formula; space group; case; experimental value; method; remark; result
InBiTeSe; R3m; SL with (m, n) = (1, 1); -; r2SCAN+D3(BJ); -; heat of formation -0.36 eV atom⁻¹
CaLaCu2Si2Ge2; Cm; SL with (m, n) = (2, 2); -; r2SCAN; -; heat of formation -0.54 eV atom⁻¹
YAgGe; P63/mmc; -; -; HSE06; -; heat of formation -0.67 eV atom⁻¹
KRbGd2Se2S2; Pm; 2 + 2 superlattice; -; MACE-MPA-0 (machine-learned potential); -; "G_VRH 22.40 GPa; modulus of elasticity (Hill average) 55.23 GPa; isotropic Poisson ratio (VRH) 0.233; vL (polycrystal) 3.726 km s⁻¹; S-wave velocity of the polycrystalline material 2.199 km s⁻¹; θD^el 234.4 K"
Y2Si3Ge3; C2/m; 2 + 2 superlattice; -; HSE06; -; V/N 19.6 Å^3/atom
LaSc3As4; Cmmm; -; -; PBEsol; -; D(E) averaged from about 0.4 eV below to about 0.4 eV above EF 0.170 states/eV per atom
Hf2Al; Cmcm; -; Hf2Al (I4/mcm): density 10.283 g/cm³ (X-ray); r2SCAN; -; "unit-cell parameter a 3.186 angstrom; lattice parameter b 15.21 angstrom; c-axis lattice parameter 4.932 angstrom; ρ_calc 10.67 g/cm^3; average nearest-neighbor distance 2.951 angstrom; average distance between Hf and its 12 nearest neighbours 3.052 angstrom"
BaSrNi2Zn2Ge4; C222; -; -; r2SCAN+rVV10; -; heat of formation -0.43 eV atom⁻¹
MoAs; P-6m2; -; -; r2SCAN; -; heat of formation -0.28 eV atom⁻¹
Th2CuAgAsPO2; Pmm2; SL with (m, n) = (1, 1); -; PBEsol; -; heat of formation -1.97 eV atom⁻¹
ZrHf2Se; Cmcm; -; -; BEEF-vdW; -; calculated Eg 0.00 eV
YCoFeSiGe; P-4m2; 1 + 1 superlattice; -; WC; doubtful: it includes the strain energy of another functional's geometry; heat of formation -0.71 eV atom⁻¹
CuNiZn2Ge; P2/m; SL with (m, n) = (1, 1); -; PBEsol; -; θD^el 385.0 K
MgCrN2; P63/mmc; -; -; r2SCAN-L; -; V/N 8.6 Å^3/atom
AgAlS2; P3m1; -; volume 18.14 Å³/atom (diffraction); PBEsol; -; V/N 17.9 Å^3/atom
Ba2ZrNbO6; Pmma; SL with (m, n) = (2, 2); -; MACE-MPA-0 (machine-learned potential); -; "G_VRH 78.74 GPa; modulus of elasticity (Hill average) 201.6 GPa; isotropic Poisson ratio (VRH) 0.281; vL (polycrystal) 6.451 km s⁻¹; S-wave velocity of the polycrystalline material 3.564 km s⁻¹; θD^el 480.9 K"